Simulation summary

[GGA-PBEsol] Bi2In2SO5 [P1]: v_L (polycrystal) = 4.025 km/s, aggregate shear-wave velocity V_S = 1.966 km/s, Debye temperature Θ_D from the average sound velocity = 259.4 K
[evGW0@PBEsol] SbSeCl [C2/m]: calculated energy band gap = 1.58 eV
[r2SCAN+D3(BJ)] TiZrSnS6 [Cm], -0.8% biaxial strain in the (001) plane: volume per atom = 21.7 Å^3/atom
[r²SCAN] LaCuSi [I-4m2]: volume per atom = 21.4 Å^3/atom [measured: LaCuSi (P63/mmc): volume = 21.41 Å³/atom (diffraction)]
[HSE06+D3(BJ)] VMoS4 [Pm] (remark: without LO-TO splitting): top zone-centre optical mode = 451 1/cm
[r2SCAN+rVV10] Ni3Zn3Si [R-3m], on the lattice of Ni3Zn3Ga (remark: doubtful): density of states within about 0.2 eV of the Fermi energy = 0.473 states/eV per atom
[HSE] In4AlGaP2Sb4 [P1]: m_e* = 0.06 m₀
[PBEsol+U] In2MnHgF6 [Fm-3m]: highest spin moment of any atom = 4.594 Bohr magnetons
[r²SCAN] cubic germanium telluride [Fm-3m]: formation enthalpy = 0.00 eV per atom [measured: GeTe (R3m): formation enthalpy = -33.5 kJ/mol, or -0.174 eV/atom]
[r²SCAN] SnGe4C [I-4m2], +0.75% biaxial strain in the (001) plane (remark: doubtful: the average over energy may be far from the value at the Fermi level itself, and can even change the other way): density of states within about 0.2 eV of the Fermi energy = 0.164 states/eV per atom
[GGA-PBEsol] FeMo2Mn [F-43m]: Debye temperature Θ_D from the average sound velocity = 466.1 K
[r²SCAN] CaPb3Ga4O10 [P1]: bulk elastic modulus = 115 GPa